Simulation summary

Compound & Symmetry & observed & Method & Volume [Å³/atom] \\
\hline
Heusler LuNi2Sn & Fm-3m & volume = 15.97 Å³/atom (diffraction) & r2SCAN meta-GGA & 16.0 \\
Co(OH)2 & P-3m1 & - & r2SCAN meta-GGA & 8.0 \\
Sc$_6$ZnGa intermetallic & P$\bar{6}$m2 & - & r2SCAN meta-GGA & 21.1 \\
RbBeAs & P4/nmm & - & r2SCAN meta-GGA & 23.6 \\
Na$_2$CsBSe$_3$ & Pmmn & - & r2SCAN+rVV10 & 28.1 \\
RbK2NpO4 & Pmna & - & r2SCAN meta-GGA & 22.6 \\
potassium strontium cobalt fluoride (KSrCoF$_6$) & P$\bar{1}$ & - & r2SCAN+U & 13.2 \\
CsAlTiO4 & R-3m & - & r2SCAN meta-GGA & 19.9 \\
barium tantalum selenide (BaTaSe$_3$) & P6$_3$/mmc & - & r2SCAN+rVV10 & 26.1 \\
lithium tantalum sulfide (Li$_3$TaS$_4$) & Pmn2$_1$ & - & r2SCAN meta-GGA & 21.8 \\
TiCu$_2$I$_2$Cl$_3$ & Cmcm & - & r2SCAN+rVV10 & 25.5 \\
lead magnesium fluoride (PbMg$_2$F$_6$) & Fm$\bar{3}$m & - & HSE06 hybrid DFT & 13.5 \\
tetragonal EuN₄P₂ & I4̄ & - & GGA-PBE & 13.0 \\
LuThNbO6 & Imm2 & - & r2SCAN meta-GGA & 12.2 \\
hexagonal Sn$_{5}$Mn$_{6}$YGe & P$\bar{6}$m2, No. 187 & - & r2SCAN meta-GGA & 18.7 \\
Li$_4$Ca$_2$O$_7$B$_2$ & C2/m & - & r2SCAN meta-GGA & 10.7 \\
elpasolite TmNaCs$_2$F$_6$ & - & - & GGA-PBE & 19.1 \\
cubic RuBa$_{2}$Cl$_{6}$ & Fm$\bar{3}$m, No. 225 & - & GGA-PBE & 25.2 \\
cesium niobium sulfide (CsNb$_3$S$_6$) & P$\bar{6}$2m & - & r2SCAN+rVV10 & 25.8 \\
Br$_2$N$_2$H$_6$ & R$\bar{3}$m & - & rev-vdW-DF2 & 12.5 \\
copper cobalt oxide (Cu$_2$CoO$_3$) & Pmmn & volume = 9.98 Å³/atom (diffraction) & r2SCAN+U+rVV10 & 9.9 \\
Ag9FeO10 & C2/m & - & r2SCAN+U & 13.0 \\
tI-Sn$_5$ZnNa$_2$ & - & - & GGA-PBE & 29.7 \\
zinc indium bromide (ZnIn$_2$Br$_4$) & P4$_2$/mcm & - & r2SCAN+rVV10 & 31.0 \\